Calculated properties

Measurements on In5P3As2 (alloy, F-43m) find a band gap of 0.93 eV (film, 4 K, photoluminescence). Within DFT-r2SCAN, a neutral P vacancy (site 1 of 3) in In5P3As2 (space group Cm) (30-atom cell) is found to have a calculated largest spacing between adjacent energy levels near the Fermi level of 0.610 eV and a calculated HOMO-LUMO gap of 0.000 eV.
The (11-20) face of ZnHg2S2Se (space group P3m1, no. 156) (8.3 Å thick) was studied in HSE06+D4, where its electron affinity χ equals 4.4 eV.
In experiments on Si3N4 (P31c), the optical gap is 5.6 eV (powder, diffuse reflectance edge). Within HSE06@PBE, alpha-silicon nitride (space group P31c, no. 159) is found to have a calculated largest spacing between adjacent energy levels near the Fermi level of 6.099 eV and a calculated HOMO-LUMO gap of 6.099 eV.
When GeO2 (P3221) is measured, the volume is 13.53 Å³/atom (diffraction). Within rigid-ion Morse (force field), α-quartz GeO2 (space group P3221) is found to have a volume per atom of 17 Å^3/atom.
Experiment gives In (I4/mmm) a plasma energy of 10.9 eV (unrestricted Drude plus two-Lorentz fit). indium (space group Im-3m, no. 229) was studied in WC, where its density of states within about 0.4 eV of the Fermi energy equals 0.496 states/eV per atom, its unscreened plasma energy averaged over polarisation directions equals 9.841 eV and its ρ × λ (directional average) equals 7.571 10⁻¹⁶ Ω m².
The (11-20) surface of GeSiC (space group P3m1) (6.6 Å film) was studied in DFT-PBE (remark: doubtful: it includes the strain energy of another functional's geometry), where its E_surf equals 1.0 J/m^2.
Within DFT-PBEsol, GaIn3As2Sb2 (space group P3m1, no. 156) is found to have a density of states within about 0.4 eV of the Fermi energy of 0.047 states/eV per atom.
ordered Mg0.75Zn0.25S (space group Pm-3m, no. 221) was studied in DFT-PBEsol, where its unit-cell parameter a equals 5.140 Å.
SnGe2SiO8 (space group C2) was studied in DFT-PBEsol, where its hole effective mass (harmonic mean over directions) equals 3.484 mₑ.
Cu2Cs6SO (space group P-3m1, no. 164) was studied in DFT-PBEsol (remark: doubtful: the cell and its end members may not have kept one structure), where its mixing energy relative to Cs3CuO and Cs3CuS in the P63/mmc structure equals -6.293 meV/atom.
Within DFT (LDA), the (010) face of tantalum pentoxide (space group Pmmn, no. 59) (19.7 Å thick) is found to have a valence band maximum below the vacuum level of 6.0 eV.
Within SevenNet-l3i5 (machine-learned potential), a neutral missing silicon atom (VSi) (next to 2 Ge and 2 Si) in SnGeSi4 (space group Imm2, no. 44) (30-atom simulation cell, with respect to the elemental phases) is found to have a formation energy of 2.3 eV.
Within DFT-PBEsol, the (11-20) face of AlGaNAs (space group P3m1, no. 156) (3.6 Å thick) (remark: doubtful: it includes the strain energy of another functional's geometry) is found to have an E_surf of 0.3 J/m^2.
Within DFT-PBEsol, a neutral silicon antisite on the carbon site (SiC) (site 6 of 6) in PbSiC2 (space group P3m1, no. 156) (36-site supercell) is found to have an average nearest-neighbor outward relaxation at the defect site of 0.226 Å and a maximum atomic displacement in the host lattice of 0.456 Å.
Within LAK, a neutral missing tin atom (VSn) in beta-tin telluride (32-atom cell, Sn-rich growth conditions) (remark: doubtful: it includes the strain energy of another functional's geometry) is found to have a formation energy of -0.2 eV.
Within DFT-PBEsol, a neutral Zn vacancy (site 1 of 2) in CdHgZn2S4 (space group P3m1) (under +2.4% of biaxial strain in the (0001) plane, 32-atom cell) is found to have an average nearest-neighbor outward relaxation at the defect site of 0.013 Å and a maximum atomic displacement in the host lattice of 0.247 Å.